[EAM (force field)] FePtNi2 (Pmma), -2.4% uniaxial strain along [100]: volume = 11.6 Å³ per atom
[MACE-MPA-0 (machine-learned potential)] orthorhombic Tl₂ClI (#38), -4.5% uniaxial deformation along [100]: volume = 39.1 Å³ per atom
[DFT-PBEsol] tetragonal Ni₂FeMn (#119) (remark: not the ground state): volume = 11.2 Å³ per atom
[DFT-PBEsol] zinc-blende GaSb (F-43m): volume = 28.5 Å³ per atom
[MACE-MPA-0 (machine-learned potential)] cubic CdCr₆Ge (#200), (001) biaxial strain, ε = +0.8%: volume = 13.0 Å³ per atom
[rVV10] rhombohedral Al₂TeSe (#160): volume = 28.8 Å³ per atom
[DFT (LDA)] WNbAl10 (P312): volume = 15.2 Å³ per atom
[DFT-PBEsol] TaNb2CN2 (P-6m2), +1.5% biaxial strain in the (0001) plane: volume = 11.1 Å³ per atom
[PET-MAD-S 1.6 (machine-learned potential)] orthorhombic Si₂N₂O (#36), (001) biaxial strain, ε = -3%: volume = 11.2 Å³ per atom [observed: unstrained Si2N2O (Cmc21): volume 11.81 Å³/atom (diffraction)]
[DFT-PBE] tetragonal Ti₂SrBaO₆ (#123): volume = 12.7 Å³ per atom
[PET-OMat-S (machine-learned potential)] MnCo4Ni3 (P-4m2): volume = 11.1 Å³ per atom
[DFT (LDA)] hexagonal BN (#187), starting prototype: WC: volume = 5.7 Å³ per atom [observed: BN (F-43m): volume 5.91 Å³/atom (diffraction)]
[MACE-MPA-0 (machine-learned potential)] rhombohedral MgGeCSe (#160): volume = 20.3 Å³ per atom
[DFT-PBEsol] orthorhombic Ti₂TaHfSi₄ (#47), P = 6 GPa: volume = 14.6 Å³ per atom
[DFT-PBE] monoclinic Co₄Mn₃WP₄ (#6), (100) biaxial strain, ε = +0.75%: volume = 11.7 Å³ per atom
[DFT-PBE] RhPt (R-3m): volume = 14.9 Å³ per atom
[DFT-PBEsol] monoclinic FeOsSb₃As (#6), +1.5% uniaxial deformation along [010]: volume = 19.4 Å³ per atom
[DFT-PBE] PdCd3 (Pm-3m): volume = 19.1 Å³ per atom
[DFT-PBEsol] Ni2GaAl2 (P3m1): volume = 13.4 Å³ per atom
[DFT-PBEsol] Ge2Sb2Te5 (Cm), +1.2% uniaxial strain along [001]: volume = 30.2 Å³ per atom
[DFT-PBE] cubic Ti₂BiKO₆ (#225), P = 4 GPa: volume = 11.8 Å³ per atom
[DFT-PBE] monoclinic AlPO₄ (#4), (010) biaxial strain, ε = -1.5%: volume = 15.7 Å³ per atom [observed: unstrained AlPO4 (P3121): volume 12.89 Å³/atom (diffraction)]
[DFT (LDA)] orthorhombic In₃PAs₂ (#44): volume = 26.7 Å³ per atom
[SevenNet-l3i5 (machine-learned potential)] tetragonal Mn₂Cu₂AsSb (#99) (remark: not the ground state): volume = 15.6 Å³ per atom